GaNaGeS4 in I-4, tetragonal by HSE06 hybrid DFT => calculated band gap 3.9 eV
AgAsO3 in R-3 by an optimally tuned hybrid with spin-orbit coupling => calculated band gap 3.6 eV
Ti2ZrSc2N6 in Cmcm, orthorhombic by HSE06 hybrid DFT => calculated band gap 0.3 eV
AlEr2 in Pnma, orthorhombic by HSE06 hybrid DFT (remark: 4f levels left out) => calculated band gap 0.0 eV
FeBaTeO6 in C2, monoclinic by r2SCANh => calculated band gap 1.7 eV
SrZnSnSe4 in Ama2 by HSE06 hybrid DFT => calculated band gap 2.7 eV; vs measured: SrZnSnSe4 (orthorhombic): band gap 2.14 eV
NbCuCs2Se4 in Fddd, orthorhombic by HSE06 hybrid DFT => calculated band gap 2.5 eV
RhBi8Lu7O32 in C2, monoclinic by B3LYP => calculated band gap 1.4 eV
MgTeO4 in P2/c, monoclinic by HSE06 hybrid DFT => calculated band gap 3.8 eV
potassium calcium bromide in Pnma, orthorhombic by r2SCAN+rVV10 => calculated band gap 5.4 eV
dicalcium ruthenate in Pbca, orthorhombic by HSE06 hybrid DFT => calculated band gap 2.0 eV
wolframite indium tantalate, start: r²SCAN by GW (G0W0@r2SCAN) => calculated band gap 5.7 eV
AlMg3Sm4 in R-3m, rhombohedral by r2SCAN meta-GGA (remark: 4f levels left out) => calculated band gap 0.0 eV
Sr2ZnTeO6 in C2/m by HSE06 hybrid DFT => calculated band gap 3.5 eV; vs measured: band gap 4.14 eV (powder, 298 K, diffuse reflectance)
Ge3TeSe2 in P3m1, trigonal by HSEsol => calculated band gap 0.6 eV
η2-AlCu by r2SCAN+rVV10 => calculated band gap 0.0 eV; vs measured: band gap 0 eV (metallic, no gap)